Q: What does r2SCAN+rVV10 give for MgIn2 (I4/mmm)?
A: The mean atomic volume is 23.5 Å3/atom.

Q: What does r2SCAN give for ordered Hg$_{0.5}$Cd$_{0.25}$Zn$_{0.25}$S (P2)?
A: The theoretical minimum direct energy gap is 0.55 eV.

Q: What does HSE06 give for O3 Sc2 (R$\bar{3}$c) (remark: without LO-TO splitting)?
A: The top zone-centre optical mode is 655 1/cm.
Measurements on O3 Sc2 (Ia-3) find a highest zone-centre phonon of 669 cm⁻¹ (powder, Raman).

Task: estimate the r2SCAN result for Ba3 Ge4 S1 (I4/mcm).
Answer: formation energy from the elements -1.11 eV/atom

Task: estimate the r2SCAN result for the Cu5 Ge1 Ni1 Sn1 (100) surface (Pm) (remark: on the CuGe side of (100), nearest to Ni).
Answer: H$_2$ dissociation barrier starting from the gas-phase molecule at the r2SCAN level 0.22 eV

Task: estimate the the study of adsorption in BEEF-vdW (on RPBE's structures) result for the C8 Ti7 W1 (100) surface (Fm$\bar{3}$m) (slab: large).
Answer: BEEF-vdW error estimate for E$_{ads}$(H) 0.10 eV

Q: What does r2SCAN give for ordered RbCuTe$_{0.5}$S$_{0.5}$ (Immm)?
A: The mean atomic volume is 38.5 Å3/atom.

Q: What does r2SCAN give for the B2 Cd1 O5 Sr1 (110) surface (C2/c)?
A: The IP is 5.86 eV.

Task: estimate the HSE06 result for Ca1 F8 Gd4 Li3 Mg3 Na1 O16 Si4 (C2).
Answer: formation energy from the elements -3.29 eV/atom

Q: What does r2SCAN+rVV10 give for PdO2 (Pnnm)?
A: The bulk modulus is 103 GPa.

Task: estimate the B3LYP result for Ni2 O7 Y2 (Fd$\bar{3}$m).
Answer: mean atomic volume 10.9 Å3/atom

Task: estimate the HSE06, of the electrons alone, at long wavelengths result for Dy2 Ge1 Mg1 O6 (P2$_1$/c).
Answer: double refraction 0.035 and RI 1.944

Task: estimate the r2SCAN+rVV10 result for Ag2 F3 Nb3 O7 (Cc).
Answer: density ρ 5.41 g/cm³, signed distance to the hull of all other phases (positive above) -4 meV per atom and atomisation energy per atom 5.80 eV/atom

Task: estimate the r2SCAN+rVV10 result for Ca3Ge4S7 (R3).
Answer: density ρ 3.42 g/cm³, signed distance to the hull of all other phases (positive above) 117 meV per atom and atomisation energy per atom 4.30 eV/atom

Task: estimate the HSE06 result for Al3 O7 Sr1 Y1 (Cmm2).
Answer: formation energy from the elements -3.28 eV/atom

Task: estimate the an optimally tuned hybrid (PBE-based) result for As2 Cd1 Mg1 Se2 Sr3 (R3m).
Answer: tuned amount of Fock exchange in the short range 31.0 % and mean-square spread of the Wannier orbital chosen for optimal tuning 3.35 Å²

Q: What does r2SCAN give for Hf1 Lu2 Mg1 O6 (P2$_1$/c)?
A: The net magnetization is 0.00 μB per atom.

Task: estimate the r2SCAN+rVV10 result for F4 O2 Sn1 Ti1 (P$\bar{1}$).
Answer: net magnetization 0.00 μB per atom

Q: What does r2SCAN give for Mg20PdZr9O40 (C2/m)?
A: The mean atomic volume is 12.8 Å3/atom.

Task: estimate the r2SCAN+rVV10 result for Bi1 K1 Na2 O4 (C2/m).
Answer: mean atomic volume 14.3 Å3/atom

Q: What does HSE06 give for ordered Na$_{0.5}$Li$_{0.5}$SnN (Pmn2$_1$)?
A: The theoretical minimum direct energy gap is 2.32 eV.

Q: What does r2SCAN give for C1 N3 Zr4 (R$\bar{3}$m)?
A: The net magnetization is 0.00 μB per atom.

Q: What does HSE06 give for ordered BeTe$_{0.25}$S$_{0.75}$ (Pmc2$_1$)?
A: The theoretical minimum direct energy gap is 3.76 eV, the density ρ is 3.35 g/cm³ and the signed distance to the hull of all other phases (positive above) is 70 meV per atom.

Task: estimate the r2SCAN result for Fe7 Ga3 (C2/m).
Answer: formation energy from the elements -0.11 eV/atom

Q: What does r2SCAN+rVV10 give for CdAlBS4 (I-4)?
A: The bulk modulus is 60 GPa.

Q: What does r2SCAN+rVV10 give for ordered Mg$_{0.2}$Hg$_{0.8}$Se$_{0.1}$S$_{0.9}$ (P$\bar{4}$)?
A: The theoretical bandgap is 0.50 eV.

Q: What does r2SCAN give for the Ga1 O4 Zn3 (213) surface (I$\bar{4}$2m)?
A: The E$_{surf}$ is 0.67 J/m².

Task: estimate the r2SCAN result for the ordered Mg$_{0.5}$Zn$_{0.5}$S (001) surface (P$\bar{4}$m2).
Answer: E$_{surf}$ 0.73 J/m²

Task: estimate the r2SCAN result for P1 Si1 Zr1 (P4/nmm).
Answer: shear modulus G 69 GPa and E-modulus 176 GPa

Q: What does r2SCAN+rVV10 give for Si (Pbam)?
A: The net magnetization is 0.00 μB per atom.

Q: What does HSE06 give for Al3 O6 Sc1 (R3)?
A: The theoretical minimum direct energy gap is 7.21 eV.

Q: What does r2SCAN+rVV10 give for Rb2Si10O21 (P-1)?
A: The density ρ is 2.72 g/cm³, the signed distance to the hull of all other phases (positive above) is 52 meV per atom and the atomisation energy per atom is 6.26 eV/atom.